Computed values

Q: What does HSE give for Cu4OS (space group No. 215)?
A: The calculated band gap is 2.36 eV.

Q: What does GGA-PBEsol give for Ca3SiO (space group Pm-3m)?
A: The bulk modulus is 68 GPa.

Task: estimate the PBE+D3(BJ) result for a neutral Se-on-Zn antisite (Se_Zn) in ordered Mg0.5Zn0.5Se (space group No. 156) (36-atom supercell at -0.8% (0001) epitaxial strain).
Answer: calculated widest gap near the Fermi level 1.117 eV and calculated gap between filled and empty levels 1.117 eV

Q: What does r²SCAN give for MnP-type platinum silicide(001) surface (t_film = 14.8 Å)?
A: The density of states within about 0.2 eV of the Fermi level is 0.307 states/eV per atom.

Task: estimate the GGA-PBE result for Hg3Zn2Se2Te3(11-20) surface (space group No. 160) (t_film = 4.5 Å).
Answer: mean distance to the nearest neighbour 2.595 Å, distance between the film's outermost nuclei 3.051 Å and shortest distance between two atoms 2.409 Å

Task: estimate the PBE+D3(BJ) result for WSSe (space group No. 160).
Answer: volume 18.5 Å³ per atom

Q: What does r²SCAN give for the neutral F interstitial (F_i) in Ca2Ti2MnO8 (space group No. 12) (26-atom host supercell)?
A: The net spin moment of the cell is 5 μB and the largest spin moment on one atom is 2.324 μB.

Q: What does GGA-PBEsol give for Ga2Al3P3As2 (space group No. 8) (remark: doubtful)?
A: The electron effective mass is 0.34 electron masses.

Q: What does GGA-PBEsol give for wurtzite magnesium selenide(11-20) surface (space group No. 186) (t_film = 6.3 Å)?
A: The surface energy is 0.50 J/m².

Task: estimate the GGA-PBE result for a Se-on-Br substitution (Se_Br) in Ti2PBr (space group No. 187) (+2% biaxial strain in the (0001) plane (indexed on the ordered cell), 11.1% Se doping).
Answer: lattice constant a 3.415 Å, lattice constant c 6.915 Å, mean distance from the doped site to its 6 nearest neighbours 2.688 Å and change in volume per atom -0.921 %

Q: What does PET-OMat-S (machine-learned potential) give for Cr2SbTe (space group P-6m2)?
A: The volume is 21.8 Å³ per atom.

Q: What does PET-OMat-S (machine-learned potential) give for ordered Ta0.25Nb0.75(110) surface (space group No. 225) (t_film = 9.3 Å)?
A: The surface energy is 2.04 J/m².

Q: What does DFT-LDA give for In substituting for Ga (4-fold site) in inverse spinel MgGa2O4 (space group Imma) (1 in 16) (remark: doubtful: it includes the strain energy of another functional's geometry)?
A: The substitution energy is 1.13 eV.

Q: What does HSEsol give for a Se-on-Br substitution (Se_Br) in potassium tetrabromopalladate (space group No. 123) (1 in every 16 substituted) (remark: doubtful)?
A: The calculated widest gap near the Fermi level is 1.257 eV.
Experiment gives undoped K2PdBr4 (P4/mmm) an optical gap of 1.82 eV (single crystal, 8 K, optical absorption).

Task: estimate the vdW-DF-cx result for Sc2InAl2N5 (space group No. 8) (remark: doubtful: it includes the strain energy of another functional's geometry).
Answer: formation energy -1.48 eV per atom

Q: What does MEAM (force field) give for tungsten(111) surface (t_film = 10.9 Å)?
A: The surface energy is 4.01 J/m².
Measurements on W (bcc, Im-3m) find a mean surface energy of 2.8 J/m².

Q: What does revPBE give for GaVC2(11-20) surface (space group No. 156) (t_film = 8.4 Å) (remark: doubtful: it includes the strain energy of another functional's geometry)?
A: The surface energy is 1.17 J/m².

Task: estimate the GGA-PBE result for Au substituting for Ir in Cr3Ir (space group Pm-3n) (12.5% Au) (remark: doubtful).
Answer: density of states within about 0.4 eV of the Fermi level 1.407 states/eV per atom

Q: What does HSE06@PBE give for Ga2AlAs3(100) surface (space group No. 44) (t_film = 8.0 Å)?
A: The ionization energy is 5.49 eV.

Task: estimate the GGA-PBEsol result for the neutral O interstitial (O_i) in WCrB8 (space group No. 12) (supercell size: 30 atoms, reference: pure elements).
Answer: formation energy 1.61 eV

Q: What does GGA-PBEsol give for ordered In0.75Ga0.25P (space group No. 215)?
A: The volume is 24.0 Å³ per atom.

Q: What does r²SCAN give for a neutral missing Cd atom (v_Cd) (site 4 of 5) in MgCd5Se6 (space group No. 156) (48-atom host supercell)?
A: The mean outward shift of the defect site's first shell of neighbours is -0.161 Å and the largest shift of a host atom is 0.272 Å.

Task: estimate the revPBE+D3 result for HgCd2SeTe2(100) surface (space group No. 119) (t_film = 4.6 Å).
Answer: ionization energy 5.20 eV

Q: What does GGA-PBEsol give for Li2SnN2 (space group No. 164)?
A: The lattice constant a is 3.257 Å, the lattice constant c is 5.441 Å, the density is 5.335 g/cm³, the mean distance to the nearest neighbour is 2.093 Å and the shortest distance between two atoms is 2.054 Å.

Task: estimate the PBE0@PBE result for table salt(001) surface (t_film = 5.6 Å).
Answer: ionization energy 8.27 eV
Experiment gives NaCl (Fm-3m) an ionisation energy of 8.54 eV (photoelectric threshold).

Task: estimate the MACE-MPA-0 (machine-learned potential) result for NiPdGe2 (space group No. 31).
Answer: bulk modulus 119 GPa

Task: estimate the vdW-DF result for an As-on-S substitution (As_S) (site 4 of 4) in WMoS2Te2 (space group No. 6) (dopant: As, 12.5%) (remark: doubtful: it relaxed to a cell whose proportions differ from the given one's by over 8%).
Answer: density of states within about 0.4 eV of the Fermi level 0.350 states/eV per atom

Task: estimate the GGA-PBEsol result for MnFeNi(110) surface (space group No. 107) (t_film = 8.6 Å) (remark: doubtful: the cells may be in different spin or electronic states, so their differences needn't come from the stated change).
Answer: work function 4.43 eV

Task: estimate the GGA-PBE result for rock-salt indium(III) nitride(110) surface (t_film = 8.2 Å).
Answer: work function 4.31 eV

Task: estimate the r²SCAN result for BSbO4(100) surface (space group No. 82) (t_film = 4.8 Å).
Answer: electron affinity 2.63 eV

Q: What does DFT-LDA give for a Pb-on-In substitution (Pb_In) in ordered In0.5Ga0.5Sb (space group No. 156) (1 in every 9 substituted) (remark: doubtful)?
A: The substitution energy is 0.73 eV.

Task: estimate the GGA-PBE result for a (10-10) film of AuCuSb2 (about 11 Å thick, with In for the outermost Sb).
Answer: work function 4.01 eV